Computed values

When a neutral O self-interstitial (O$_\text{i}$) in HfTiZr$_{2}$O$_{8}$ (I$\bar{4}$2m, No. 121) (24-atom supercell, elemental reference states) is calculated with LAK (remark: doubtful: it includes the strain energy of another functional's geometry), the E$_{f}$ is 2.27 eV.
We ran DFT (PBE) on Hf substituting for Y (4-fold site) in LaY2LuO6 (P3m1) (1 in 6) and found that its calculated electronic gap between occupied and empty levels is 0.000 eV.
When C substituting for N (C$_\text{N}$) in TiMoN$_{2}$ (P$\bar{6}$m2, No. 187) (biaxial ε$_{∥}$ = +0.8% on (0001), 25% C) is calculated with DFT-LDA, the mean density of states in a window of roughly ±0.4 eV centred on E$_{F}$ is 0.458 states/eV per atom.
In the lab, HfO2 (P21/c) shows a volume of 11.53 Å³/atom (diffraction). We ran r2SCAN meta-GGA on ferroelectric orthorhombic hafnium oxide and found that its cell volume per atom is 11.0 Å³/atom.
We ran DFT (PBE) on Co$_{3}$NiSi$_{4}$(100) (P2$_{1}$, No. 4) (8.9 Å thin film) and found that its E$_{surf}$ is 2.23 J/m2.
When neutral antisite Zn on the Cd sublattice (Zn$_\text{Cd}$) (site 5 of 5) in Cd$_{5}$ZnSSe$_{5}$ (Pm, No. 6) (supercell of 24 atoms) is calculated with DFT (PBE), the avg. 1NN radial relaxation around the defect (+ outward, − inward) is -0.140 Å and the max. displacement of host atoms is 0.158 Å.
We ran r2SCAN meta-GGA on a 2D sheet of MnZnCl$_{4}$ and found that its ionization potential is 6.86 eV.
We ran DFT-LDA on BaSi$_{6}$ (Cmcm, No. 63) and found that its E$_{f}$ is -0.16 eV per atom.